| Compound | Symmetry | Case | Functional | Remark | Result | experiment |
|---|---|---|---|---|---|---|
| ordered Cd0.5Mg0.5S | P3m1, No. 156 | - | PBE | - | mass density 3.395 g/cm³; mean nearest-neighbor separation 2.494 Å; length of lattice vector a 4.123 Å; length of lattice vector c 6.674 Å; average distance from the Mg site to its 4 nearest neighbors 2.483 Å | - |
| CrMoO6 | P4/mmm, No. 123 | on the lattice of WMoO6 | PW91+U | - | electronic density of states near the Fermi level (within about 0.2 eV) 0.610 states/eV per atom; maximum local spin moment 1.749 Bohr magnetons | - |
| Ge4O12TiZr | C2, No. 5 | +3.6% shear strain between [001] and [010] | MACE-MPA-0 (machine-learned potential) | - | E(ε) − E(0) 2.375 meV atom⁻¹; shear stress 1.496 GPa | - |
| ScTiGa2O6 | R3 | - | SevenNet-l3i5 (machine-learned potential) | - | mean atomic volume 10.8 A^3/atom | - |
| CoNi3Ge2Si2 | Pm | +1% biaxial strain in the (001) plane | PBEsol | - | longest Ge–X distance (X = first-shell neighbor) 2.778 Å; out-of-plane strain normal to (001) -0.972 % | - |
| elemental bismuth | P4/nmm, No. 129 | at 1.5 GPa | PBEsol | - | electronic density of states near the Fermi level (within about 0.2 eV) 0.544 states/eV per atom; ⟨vF⟩ 13.69 10⁵ m/s | - |
| ordered MoSe0.25Te1.75 | Pm, No. 6 | - | vdW-DF-C09 | doubtful | average electron effective mass 0.55 m0 | - |
| wolfram | - | - | PBEsol | - | C44 152.2 GPa | C44 151 GPa (bcc, single crystal, 298 K) |
| BaO2SeSn | P4/mmm, No. 123 | on the lattice of BaSnO2S | PBE | doubtful | electronic density of states near the Fermi level (within about 0.2 eV) 0.096 states/eV per atom | - |
| Al2Ga2GeO8 | C2/m, No. 12 | at 3 GPa | PBEsol | - | harmonic mean of the directional hole effective masses 2.815 m0 | - |
| InScN2 | P3m1 | - | RPBE | - | mean atomic volume 15.7 A^3/atom | - |
| Ga5AlP3As3 | Pm | +3.6% biaxial strain in the (010) plane | PBE | - | length of lattice vector a 5.816 Å; lattice constant b 3.919 Å; length of lattice vector c 12.36 Å; mass density 4.086 g/cm³; mean nearest-neighbor separation 2.451 Å; shortest As–neighbor distance in the first coordination shell 2.486 Å | - |
| HfMg4N4 | P-43m, No. 215 | - | r2SCAN+rVV10 | - | harmonic mean of the directional hole effective masses 1.226 m0 | - |
| CGe3Nb4 | P-43m, No. 215 | - | PET-MAD-S 1.6 (machine-learned potential) | - | formation energy 0.49 eV per atom | - |
| NbS3TeW | P-6m2, No. 187 | - | vdW-DF-cx | - | computed VBM–CBM gap 0.00 eV | - |
| Au2HgIn | P-6m2, No. 187 | at 0.5 GPa | LDA | - | mean atomic volume 21.4 A^3/atom | - |
| In3Se2S | - | sheet, +1.5% biaxial strain in its plane | r2SCAN | - | mean nearest-neighbor separation 2.615 Å; thickness d from the bottommost to the topmost atom 5.334 Å; shortest In–neighbor distance in the first coordination shell 2.553 Å; longest In–X distance (X = first-shell neighbor) 2.803 Å | - |
| Cd2Sn2AsP3 | Pc | - | PBEsol | doubtful: it includes the strain energy of another functional's geometry | formation energy -0.05 eV per atom | - |
| Cl6Cs2GePb | Fm-3m, No. 225 | - | r2SCAN | - | mean atomic volume 32.7 A^3/atom | - |
| ordered W0.2Mo0.8S2 | Cm, No. 8 | +3% biaxial strain in the (100) plane | GFN1-xTB (tight binding) | - | harmonic mean of the directional hole effective masses 0.925 m0; E(ε) − E(0) 10.35 meV atom⁻¹; mean in-plane normal stress in the tension-positive convention 3.004 GPa | - |
| Pb2S6TiZr | Amm2, No. 38 | - | optB88-vdW | - | mean atomic volume 24.8 A^3/atom | - |
| Al5As5In2Sb2 | R3m, No. 160 | - | PET-OMat-S (machine-learned potential) | - | lowest optical phonon frequency at Γ (imaginary shown as negative) 27.70 1/cm | - |
| O6PbSnTi2 | R32, No. 155 | - | PBE | - | computed minimum vertical band gap 1.121 eV | - |
| rock-salt vanadium monocarbide | - | - | LAK | - | mean atomic volume 9.1 A^3/atom | volume 9.14 Å³/atom (diffraction) |